Simulation summary

bismuth dioxide (space group C2/c) by BEEF-vdW => calculated energy band gap 1.11 eV; vs experiment: optical gap 2.0 eV (at an unstated temperature)
CuSiBiS (space group R3m) by PBE0 => calculated energy band gap 1.43 eV
InAg3 (space group I4/mmm), uniaxially strained by +1.6% along [001], zero transverse strain by PBEsol => calculated energy band gap 0.00 eV
ordered Cd0.2Hg0.6Mg0.2Se (space group Imm2) by HSE06 => calculated energy band gap 0.76 eV
Rb2SnSe2O8 (space group R-3m) by evGW0@r²SCAN => calculated energy band gap 5.75 eV
CrLi2Br4 (space group C2/m), at the lattice parameters of Li2CrCl4 by HSE06 => calculated energy band gap 2.65 eV
Na2RbP (space group R3m) by HSE06 => calculated energy band gap 0.51 eV
VLiTe2 (space group P3m1) by MGGAC => calculated energy band gap 0.00 eV
TiTaRe2Mo2 (space group Imm2), at 10 GPa by r2SCAN => calculated energy band gap 0.00 eV
Cd2PbSe3 (space group P3m1) by HSE06 => calculated energy band gap 1.62 eV
AgZn8 (space group I4/mmm) by PBEsol => calculated energy band gap 0.00 eV
potassium thiogallate (space group I-42d) by PBEsol => calculated energy band gap 2.58 eV
Al3In3P5Sb (space group P3m1), +3% biaxial strain parallel to (10-10) by r²SCAN+D3(BJ) => calculated energy band gap 0.00 eV
UFe6Ge6 (space group P6/mmm) by r2SCAN => calculated energy band gap 0.00 eV
CrVO4-type aluminum phosphate by AK13 => calculated energy band gap 6.99 eV; vs experiment: AlPO4 (phase not stated): optical gap 8.1 eV
ordered IrGa0.2Al0.8 (space group P4/mmm), at the lattice parameters of Co5GaAl4 by WC => calculated energy band gap 0.00 eV